DFT results

Ti$_{5}$AlSb$_{3}$ (Cmcm, No. 63); r2SCAN; theoretical density: 6.30 g/cm^3; E$_{hull}$ (compound itself excluded from the hull): 108 meV/atom; cohesion energy: 4.30 eV/atom; density of states at the Fermi level: 0.53 per eV per atom
Y$_{2}$Co$_{2}$O$_{7}$ (Fd-3m, No. 227); r2SCAN; compression modulus: 210 GPa
Sc2CoAl3 (P63/mmc); r2SCAN; formation energy: -0.5 eV/atom
SnNb$_{8}$O$_{21}$ (P2/c, No. 13); HSE06; calculated smallest valence-to-conduction band separation at the same k-point: 2.65 eV; calculated band gap with SOC: 2.48 eV
YAlBr$_{6}$ (P-1, No. 2); r²SCAN+U ΔSCF, scaled to measurement; estimated position of the lowest-energy 4f–5d absorption of trivalent cerium: 3.29 eV
Ti$_{2}$Nb$_{4}$N$_{3}$Cl$_{4}$F$_{2}$ (C2/m, No. 12); r²SCAN+D4; atomic volume: 15 Å3/atom
YbNi$_{2}$As$_{2}$ (P4/nmm, No. 129); r2SCAN; formation energy: -0.8 eV/atom
Zr$_{3}$Pt$_{2}$CuInSn$_{2}$ (Imm2, No. 44), (001) surface; r2SCAN (remark: may be polar); surface energy: 1.8 J m-2
MgIrGe (Pnma, No. 62); r2SCAN; magnetic moment per atom: 0.0 Bohr magnetons per atom
Ba3NTe (Pm-3m); r2SCAN; modulus of rigidity (G): 22 GPa; Young's modulus: 56 GPa
Cu$_{6}$MnSb$_{6}$SiF$_{42}$ (R-3, No. 148); HSE06; calculated electronic band gap: 0.8 eV
CaLaAl$_{3}$O$_{7}$ (P2$_{1}$, No. 4); an estimate of Ce³⁺'s light (PBEsol ΔSCF and a learned potential's force constants, scaled to measurement); estimated Ce³⁺ 5d→4f emission energy: 3.04 eV
NaYMgMoO$_{6}$ (Pc, No. 7), (001) surface; r2SCAN; surface energy: 1.2 J m-2
SiS2 (I-42d); HSE06; atomic volume: 70 Å3/atom; vs expt.: SiS2 (Ibam): volume = 24.65 Å³/atom (diffraction)
MgNiGe$_{2}$O$_{6}$ (C2/c, No. 15); r2SCAN; compression modulus: 140 GPa
scheelite-type RbIO$_{4}$, NSP calculation; r²SCAN+rVV10; formation energy: -0.8 eV/atom